Simulation summary

Task: estimate the MACE-MPA-0 (machine-learned potential) result for CoAg3 intermetallic in R-3m.
Answer: second-order elastic constant C44 23.22 GPa, Poisson's ratio (Voigt–Reuss–Hill average) 0.355, longitudinal sound velocity vl (polycrystalline) 3.817 km/s, shear sound speed (polycrystalline) 1.811 km/s and ΘD (elastic) 238.8 K

Q: What does PET-OMat-S (machine-learned potential) give for Sn2Si (tin silicide) in P3m1?
A: The second-order elastic constant C44 is 23.99 GPa, the Poisson's ratio (Voigt–Reuss–Hill average) is 0.248, the empirically predicted hardness HV is 4.013 GPa, the longitudinal sound velocity vl (polycrystalline) is 4.080 km/s, the shear sound speed (polycrystalline) is 2.361 km/s and the ΘD (elastic) is 248.8 K.

Q: What does PBEsol give for NbIr3 intermetallic in Pm-3m?
A: The second-order elastic constant C44 is 270.4 GPa, the Poisson's ratio (Voigt–Reuss–Hill average) is 0.236, the longitudinal sound velocity vl (polycrystalline) is 5.837 km/s, the shear sound speed (polycrystalline) is 3.432 km/s and the ΘD (elastic) is 463.1 K.

Q: What does r2SCAN give for Hg5S3Se2 in I-4m2?
A: The second-order elastic constant C44 is 21.15 GPa, the Poisson's ratio (Voigt–Reuss–Hill average) is 0.383, the longitudinal sound velocity vl (polycrystalline) is 3.107 km/s, the shear sound speed (polycrystalline) is 1.352 km/s and the ΘD (elastic) is 150.8 K.

In the lab, Al (Fm-3m) shows a C44 of 28 GPa (fcc, single crystal, 298 K).
Q: What does r2SCAN+rVV10 give for α-aluminium (initial space group I4/mmm)?
A: The second-order elastic constant C44 is 51.50 GPa and the energy relative to fcc is -5.16 meV/atom.

In the lab, GaSb (F-43m) shows a microindentation hardness of 4.48 GPa, a longitudinal speed of sound of 4.3 km/s and a transverse speed of sound of 2.52 km/s. In the lab, GaSb (sphalerite, F-43m) shows a Poisson's ratio of 0.3 and a Debye temperature of 270 K (at 80 K).
Task: estimate the PET-MAD-S 1.6+D3(BJ) (machine-learned potential) result for wurtzite gallium(III) antimonide in P6_3mc.
Answer: second-order elastic constant C44 26.54 GPa, Poisson's ratio (Voigt–Reuss–Hill average) 0.246, empirically predicted hardness HV 4.757 GPa, longitudinal sound velocity vl (polycrystalline) 4.091 km/s, shear sound speed (polycrystalline) 2.373 km/s and ΘD (elastic) 256.9 K

Q: What does MACE-MPA-0 (machine-learned potential) give for PbSi4C3Ge2 in I-4m2 (remark: doubtful: it relaxed to a cell whose proportions differ from the given one's by over 8%)?
A: The second-order elastic constant C44 is 46.83 GPa, the Poisson's ratio (Voigt–Reuss–Hill average) is 0.344, the longitudinal sound velocity vl (polycrystalline) is 5.543 km/s, the shear sound speed (polycrystalline) is 2.702 km/s and the ΘD (elastic) is 359.8 K.

Q: What does PET-MAD-S 1.6 (machine-learned potential) give for zirconium silicon selenide (ZrSiSe) in P4/nmm?
A: The second-order elastic constant C44 is 86.62 GPa, the Poisson's ratio (Voigt–Reuss–Hill average) is 0.204, the longitudinal sound velocity vl (polycrystalline) is 5.602 km/s, the shear sound speed (polycrystalline) is 3.416 km/s and the ΘD (elastic) is 422.7 K.

Q: What does SevenNet-l3i5 (machine-learned potential) give for CdGe2Te3 in P-3m1?
A: The second-order elastic constant C44 is 16.15 GPa, the Poisson's ratio (Voigt–Reuss–Hill average) is 0.320, the longitudinal sound velocity vl (polycrystalline) is 3.325 km/s, the shear sound speed (polycrystalline) is 1.711 km/s and the ΘD (elastic) is 188.7 K.

Q: What does PET-OMat-S (machine-learned potential) give for K4CuP2 in R-3m?
A: The second-order elastic constant C44 is 5.91 GPa, the Poisson's ratio (Voigt–Reuss–Hill average) is 0.289, the longitudinal sound velocity vl (polycrystalline) is 3.796 km/s, the shear sound speed (polycrystalline) is 2.067 km/s and the ΘD (elastic) is 211.9 K.

Q: What does SevenNet-l3i5+D3(BJ) (machine-learned potential) give for bismuth trisulfide (Bi2S3) in R-3m?
A: The second-order elastic constant C44 is 22.11 GPa and the Poisson's ratio (Voigt–Reuss–Hill average) is 0.280.

Task: estimate the MACE-MPA-0 (machine-learned potential) result for ZrVN2 (zirconium vanadium nitride) in P4/mmm (remark: not the ground state).
Answer: second-order elastic constant C44 81.99 GPa, Poisson's ratio (Voigt–Reuss–Hill average) 0.309, longitudinal sound velocity vl (polycrystalline) 7.449 km/s, shear sound speed (polycrystalline) 3.917 km/s and ΘD (elastic) 590.6 K

Task: estimate the PET-OMAD-S+D3(BJ) (machine-learned potential) result for AsCd2Cl in P3m1.
Answer: second-order elastic constant C44 5.93 GPa, Poisson's ratio (Voigt–Reuss–Hill average) 0.381, longitudinal sound velocity vl (polycrystalline) 2.862 km/s, shear sound speed (polycrystalline) 1.255 km/s and ΘD (elastic) 140.1 K

Task: estimate the PET-MAD-S 1.6+D3(BJ) (machine-learned potential) result for In4SSe2Te in P3m1.
Answer: second-order elastic constant C44 10.80 GPa

In the lab, SiO2 (P3221) shows a C44 of 57.94 GPa (alpha quartz, single crystal), a Poisson's ratio of 0.08 (quartz), a longitudinal speed of sound of 6.05 km/s (quartz, isotropic average), a transverse speed of sound of 4.09 km/s (295 K, Voigt-Reuss-Hill average of measured elastic constants) and a Debye temperature of 572 K (α, calorimetric, from low-temperature specific heat).
Q: What does non-SCC DFTB (tight binding) give for α-quartz silicon(IV) oxide in P3_221?
A: The second-order elastic constant C44 is 46.61 GPa, the Poisson's ratio (Voigt–Reuss–Hill average) is 0.018, the longitudinal sound velocity vl (polycrystalline) is 5.133 km/s, the shear sound speed (polycrystalline) is 3.597 km/s and the ΘD (elastic) is 503.7 K.

Task: estimate the PBEsol result for L12 ScPt3 in Pm-3m.
Answer: second-order elastic constant C44 134.1 GPa, Poisson's ratio (Voigt–Reuss–Hill average) 0.294, longitudinal sound velocity vl (polycrystalline) 4.692 km/s, shear sound speed (polycrystalline) 2.535 km/s and ΘD (elastic) 338.3 K

Q: What does PBEsol give for B2 RhAl in Pm-3m?
A: The second-order elastic constant C44 is 115.8 GPa, the Poisson's ratio (Voigt–Reuss–Hill average) is 0.301, the longitudinal sound velocity vl (polycrystalline) is 6.432 km/s, the shear sound speed (polycrystalline) is 3.434 km/s and the ΘD (elastic) is 482.5 K.

Q: What does MACE-MPA-0+D3(BJ) (machine-learned potential) give for Al4AsP2Sb in P-42m?
A: The second-order elastic constant C44 is 51.45 GPa, the Poisson's ratio (Voigt–Reuss–Hill average) is 0.313, the empirically predicted hardness HV is 5.649 GPa, the longitudinal sound velocity vl (polycrystalline) is 6.387 km/s, the shear sound speed (polycrystalline) is 3.333 km/s and the ΘD (elastic) is 392.7 K.

Q: What does MACE-MPA-0 (machine-learned potential) give for Na2TaBiO6 (sodium tantalum bismuth oxide) in P4/mmm?
A: The second-order elastic constant C44 is 51.19 GPa.

Q: What does PET-OMat-S (machine-learned potential) give for Cs2AgYBr6 in P4/mmm?
A: The second-order elastic constant C44 is 3.09 GPa.

Measurements on LiTaO3 (R3c) find a C44 of 94 GPa (trigonal, single crystal, constant electric field), a Poisson's ratio of 0.207 (trigonal, 298 K, Hill average of single-crystal elastic constants), a longitudinal speed of sound of 6.19 km/s (acoustic velocity for backward Brillouin scattering), a transverse speed of sound of 3.514 km/s (trigonal, 298 K, Hill average of measured adiabatic single-crystal elastic constants) and a Debye temperature of 452 K (diffraction, tantalum-rich crystal, X-ray Debye-Waller factor).
Q: What does r2SCAN give for ferroelectric LiTaO3 in R3c?
A: The second-order elastic constant C44 is 95.82 GPa, the Poisson's ratio (Voigt–Reuss–Hill average) is 0.218, the longitudinal sound velocity vl (polycrystalline) is 5.884 km/s, the shear sound speed (polycrystalline) is 3.535 km/s and the ΘD (elastic) is 531.4 K.

Task: estimate the PET-MAD-S 1.6 (machine-learned potential) result for tantalum(III) nitride (TaN) in P6_3mc.
Answer: second-order elastic constant C44 73.12 GPa, Poisson's ratio (Voigt–Reuss–Hill average) 0.353, longitudinal sound velocity vl (polycrystalline) 5.571 km/s, shear sound speed (polycrystalline) 2.656 km/s and ΘD (elastic) 379.7 K

Q: What does PET-MAD-S 1.6 (machine-learned potential) give for HfN8Si5 in I-4?
A: The second-order elastic constant C44 is 137.5 GPa and the Poisson's ratio (Voigt–Reuss–Hill average) is 0.326.

Task: estimate the SevenNet-l3i5 (machine-learned potential) result for SrZn2Ga2 in P4/nmm.
Answer: second-order elastic constant C44 14.64 GPa